| Formula | Space group | System | Theory | Remark | Highest Γ-point phonon frequency [1/cm] | expt. |
|---|---|---|---|---|---|---|
| zirconium(III) nitride | No. 225 | at the lattice parameters of TiN | MACE-MPA-0 (machine-learned potential) | without LO-TO splitting | 621 | - |
| TaTiC2 | No. 59 | - | PET-MAD-S 1.6 (machine-learned potential) | without LO-TO splitting | 631 | - |
| D019 trititanium aluminide | - | (0001) plane strained biaxially by -2.25% | r2SCAN meta-GGA | without LO-TO splitting | 347 | - |
| AlInSb2 | No. 156 | at the lattice parameters of GaAlSb2 | DFT (PBEsol) | without LO-TO splitting | 338 | - |
| ZnCdTe2 | No. 160 | (0001) plane strained biaxially by -2.4% | PET-OMat-S (machine-learned potential) | without LO-TO splitting | 169 | - |
| CsCl-type caesium auride | - | -1.2% uniaxial deformation along [001] | DFT (PBE) | without LO-TO splitting | 48 | - |
| CuBa2Cl4I2 | No. 139 | - | MACE-MPA-0 (machine-learned potential) | without LO-TO splitting | 278 | - |
| 3C-SiC | F-43m | -1.5% uniaxial strain along [110] | Vashishta (force field) | without LO-TO splitting | 917 | unstrained SiC (3C (zinc blende), F-43m): highest zone-centre phonon 797.5 cm⁻¹ (292 K, FTIR reflectance) |
| Al2CuRh | No. 123 | (001) plane strained biaxially by -2% | DFT (PBEsol) | without LO-TO splitting | 365 | - |
| CdHf2 | No. 139 | - | RPBE | without LO-TO splitting | 144 | - |
| tetragonal barium metatitanate | - | +1% uniaxial deformation along [001] | PW91 | without LO-TO splitting | 557 | unstrained BaTiO3 (P4mm): highest zone-centre phonon 519 cm⁻¹ (polycrystal, Raman) |
| half-Heusler SnInLi | No. 216 | - | PBE+D3(BJ) | without LO-TO splitting | 223 | - |
| In4Se3S | No. 156 | - | PBE+D3(BJ) | without LO-TO splitting | 258 | - |
| BiNaF2Br2 | No. 99 | ε_biax = +2% in the (001) plane, all other strains zero | DFT (PBEsol) | without LO-TO splitting | 278 | - |
| CdI2 | - | sheet, +2% biaxial strain in its plane | MACE-MPA-0 (machine-learned potential) | without LO-TO splitting | 127 | - |
| P-aurous bromide | - | - | PBE+D3(BJ) | without LO-TO splitting | 240 | - |
| Zn2HgMgTe4 | No. 115 | -2.25% uniaxial deformation along [100] | r2SCAN meta-GGA | without LO-TO splitting | 288 | - |
| Hg4Te3Se | P-43m | - | DFT (PBE) | without LO-TO splitting | 136 | - |
| SnSi3O8 | No. 71 | (010) plane strained biaxially by -1.5% | DFT (PBEsol) | without LO-TO splitting | 960 | - |
| Zn2STe | No. 160 | (0001) plane strained biaxially by +1.6% | PET-OMAD-S (machine-learned potential) | without LO-TO splitting | 292 | - |
| beta-gallium monoselenide | - | - | PBE+D3(BJ) | without LO-TO splitting | 310 | highest zone-centre phonon 306.4 cm⁻¹ (hexagonal layered (beta), single crystal, Raman scattering) |
| Au2Ag | No. 71 | (001) plane strained biaxially by -4.5% | DFT (PBEsol) | without LO-TO splitting | 157 | - |
| Al2AsSb | No. 156 | - | PET-OMat-S (machine-learned potential) | without LO-TO splitting | 343 | - |
| In2SbP | P-4m2 | - | PET-OMAD-S (machine-learned potential) | without LO-TO splitting | 281 | - |